DFT results

## Zr4Rh4Sb3As [P-43m]
GGA-PBEsol results
remark: without LO-TO splitting
highest phonon wavenumber at q = 0 (without LO–TO splitting): 234 cm^-1

## CHfMn [No. 189]
PET-OMat-S (machine-learned potential) results
remark: without LO-TO splitting
highest phonon wavenumber at q = 0 (without LO–TO splitting): 504 cm^-1

## As<sub>4</sub>Ga<sub>4</sub>In<sub>3</sub>N<sub>3</sub> [No. 160]
PET-OMat-S (machine-learned potential) results
remark: without LO-TO splitting
highest phonon wavenumber at q = 0 (without LO–TO splitting): 576 cm^-1

## hexagonal B<sub>2</sub>Ta, under uniaxial strain of +1.2% in the [11-20] direction
r²SCAN results
remark: without LO-TO splitting
highest phonon wavenumber at q = 0 (without LO–TO splitting): 801 cm^-1

## SrPb2Se3 [Immm]
PET-OMAD-S (machine-learned potential) results
remark: without LO-TO splitting
highest phonon wavenumber at q = 0 (without LO–TO splitting): 151 cm^-1

## Fe<sub>7</sub>ScZr [No. 8]
MACE-MPA-0 (machine-learned potential) results
remark: without LO-TO splitting
highest phonon wavenumber at q = 0 (without LO–TO splitting): 269 cm^-1

## AuI<sub>6</sub>Na [No. 2]
GGA-PBEsol results
remark: without LO-TO splitting
highest phonon wavenumber at q = 0 (without LO–TO splitting): 182 cm^-1

## Co<sub>3</sub>Ti<sub>4</sub> [No. 148]
PET-OMat-S (machine-learned potential) results
remark: without LO-TO splitting
highest phonon wavenumber at q = 0 (without LO–TO splitting): 294 cm^-1

## C<sub>28</sub>H<sub>30</sub>O<sub>2</sub>S<sub>2</sub> [No. 2], pressurized to 1.5 GPa
HSE06+D3(BJ) results
remark: without LO-TO splitting
highest phonon wavenumber at q = 0 (without LO–TO splitting): 3244 cm^-1

## Hg<sub>4</sub>MgS<sub>5</sub> [No. 186]
SevenNet-0+D3(BJ) (machine-learned potential) results
remark: without LO-TO splitting
highest phonon wavenumber at q = 0 (without LO–TO splitting): 327 cm^-1

## IrKS<sub>2</sub> [No. 164]
MACE-MPA-0+D3(BJ) (machine-learned potential) results
remark: without LO-TO splitting
highest phonon wavenumber at q = 0 (without LO–TO splitting): 335 cm^-1

## CrMo<sub>8</sub> [No. 139]
GGA-PBEsol results
remark: without LO-TO splitting
highest phonon wavenumber at q = 0 (without LO–TO splitting): 265 cm^-1

## AsC<sub>2</sub>Hf<sub>4</sub>Sn [No. 187]
MACE-MPA-0 (machine-learned potential) results
remark: without LO-TO splitting
highest phonon wavenumber at q = 0 (without LO–TO splitting): 423 cm^-1

## WY<sub>2</sub> [No. 139]
GGA-PBEsol results
remark: without LO-TO splitting
highest phonon wavenumber at q = 0 (without LO–TO splitting): 176 cm^-1

## C<sub>28</sub>H<sub>18</sub>N<sub>2</sub>O<sub>2</sub> [No. 14], pressurized to 6 GPa
rVV10 results
remark: without LO-TO splitting
highest phonon wavenumber at q = 0 (without LO–TO splitting): 3378 cm^-1
measured: C28H18N2O2 (P21/c) at ambient pressure: highest zone-centre phonon 3376 cm⁻¹ (powder, infrared absorption in KBr)

## BaO<sub>4</sub>Ru [No. 141]
SevenNet-l3i5 (machine-learned potential) results
remark: without LO-TO splitting
highest phonon wavenumber at q = 0 (without LO–TO splitting): 824 cm^-1

## NdSCl [P4/nmm]
SevenNet-0 (machine-learned potential) results
remark: without LO-TO splitting
highest phonon wavenumber at q = 0 (without LO–TO splitting): 280 cm^-1

## Ba<sub>5</sub>Sn [No. 123]
PET-OMat-S (machine-learned potential) results
remark: without LO-TO splitting
highest phonon wavenumber at q = 0 (without LO–TO splitting): 89 cm^-1

## HfMo<sub>5</sub> [No. 65]
SevenNet-l3i5 (machine-learned potential) results
remark: without LO-TO splitting
highest phonon wavenumber at q = 0 (without LO–TO splitting): 217 cm^-1

## Lu<sub>3</sub>NbO<sub>7</sub> [No. 63]
MACE-MPA-0 (machine-learned potential) results
remark: without LO-TO splitting
highest phonon wavenumber at q = 0 (without LO–TO splitting): 914 cm^-1

## SnGeS2 [R-3m]
LDA results
remark: without LO-TO splitting
highest phonon wavenumber at q = 0 (without LO–TO splitting): 253 cm^-1

## Co<sub>6</sub>FePd [No. 25]
PET-OMat-S (machine-learned potential) results
remark: without LO-TO splitting
highest phonon wavenumber at q = 0 (without LO–TO splitting): 300 cm^-1

## Ir<sub>6</sub>MoNb [No. 187]
PET-OMAD-S (machine-learned potential) results
remark: without LO-TO splitting
highest phonon wavenumber at q = 0 (without LO–TO splitting): 242 cm^-1

## AlAs<sub>2</sub>NSb<sub>2</sub> [No. 164]
PET-OMAD-S (machine-learned potential) results
remark: without LO-TO splitting
highest phonon wavenumber at q = 0 (without LO–TO splitting): 288 cm^-1